Q: What does vdW-DF-cx give for Pd$_3$Zn intermetallic (Pmmm, orthorhombic) (lattice fixed to that of Rh$_3$Zn)?
A: The calculated band gap is 0.00 eV.

Q: What does HSE06 give for Zr$_2$N$_2$S (P-3m1, trigonal) ([0001] axis strained uniaxially by -1.6%)?
A: The calculated band gap is 1.49 eV.
As measured, Zr2N2S (P63/mmc) has an optical gap of 2.9 eV (film, nanostructure, 99 nm, ellipsometry).

Q: What does HSE06 give for Mg$_2$Ag$_4$Si$_2$Se$_5$S$_3$ (P1, triclinic)?
A: The calculated band gap is 2.09 eV.

Q: What does HSE06 give for Sn$_3$Si$_5$GeC$_3$ (Cm, monoclinic) (-3% equibiaxial strain in (001))?
A: The calculated band gap is 0.24 eV.